Simulation summary

r2SCAN meta-GGA gives α-PbO2-type SnO2 ((001) in-plane biaxial strain of +2.4%, no out-of-plane cell relaxation) (remark: without LO-TO splitting) a highest optical phonon frequency at Γ of 689 1/cm. Measurements on unstrained SnO2 (rutile, P42/mnm) find a highest zone-centre phonon of 779.2 cm⁻¹ (powder, Raman).
PET-OMat-S (machine-learned potential) gives Ir3Co [Pm-3m] (on the lattice of Ir3Rh) (remark: without LO-TO splitting) a highest optical phonon frequency at Γ of 148 1/cm.
MACE-MPA-0 (machine-learned potential) gives Hg2 Mg1 S3 [Cc, no. 9] (uniaxially strained by +2.4% along [010]) (remark: without LO-TO splitting) a highest optical phonon frequency at Γ of 307 1/cm.
SevenNet-l3i5+D3(BJ) (machine-learned potential) gives Ba2 Cl2 F1 H1 [P-4m2, no. 115] (keeping the Sr2HFCl2 lattice) (remark: without LO-TO splitting) a highest optical phonon frequency at Γ of 1049 1/cm.
r2SCAN meta-GGA predicts that Al4 As1 Ga1 Sb4 [R3m, no. 160] ((0001) biaxial strain, ε = +3%) (remark: without LO-TO splitting) has a highest optical phonon frequency at Γ of 354 1/cm.
DFT (PBEsol) predicts that ZrGe [Cmcm] (remark: without LO-TO splitting) has a highest optical phonon frequency at Γ of 254 1/cm.
DFT (PBEsol) gives Al2 Sc3 Zn1 [P4/mmm, no. 123] ((110) biaxial strain, ε = +1.5%) (remark: without LO-TO splitting) a highest optical phonon frequency at Γ of 277 1/cm.
DFT (PBEsol) gives Rh1 Ti2 [I4/mmm, no. 139] (remark: without LO-TO splitting) a highest optical phonon frequency at Γ of 346 1/cm.
HSE06 hybrid DFT gives Cd4 Mo1 [Im-3m, no. 229] (keeping the MoIn4 lattice) (remark: doubtful; without LO-TO splitting) a highest optical phonon frequency at Γ of 249 1/cm.
r2SCAN meta-GGA gives Ir1 O4 Pd1 [Cmmm, no. 65] ((001) biaxial strain, ε = +1.5%) (remark: without LO-TO splitting) a highest optical phonon frequency at Γ of 694 1/cm.
SG4 predicts that chalcopyrite CdSnSb2 ((100) biaxial strain, ε = +2.4%) (remark: doubtful: differences from other cells or methods may come from unequal k-meshes, smearings or other settings; without LO-TO splitting) has a highest optical phonon frequency at Γ of 175 1/cm.
HSE06 hybrid DFT gives CaTeO4 [P2/c] (remark: without LO-TO splitting) a highest optical phonon frequency at Γ of 822 1/cm.
DFT (PBEsol) predicts that ScZnGaO4 [Imma] (remark: without LO-TO splitting) has a highest optical phonon frequency at Γ of 653 1/cm.
r2SCAN meta-GGA gives Mg2SeTe [R-3m] (remark: without LO-TO splitting) a highest optical phonon frequency at Γ of 308 1/cm.
HSE06 hybrid DFT predicts that C1 Nb2 [P-3m1, no. 164] ((10-10) biaxial strain, ε = +1.6%) (remark: without LO-TO splitting) has a highest optical phonon frequency at Γ of 651 1/cm.
HSE06 hybrid DFT gives Mo1 O2 S2 Tl2 [C2/c, no. 15] (remark: without LO-TO splitting) a highest optical phonon frequency at Γ of 903 1/cm.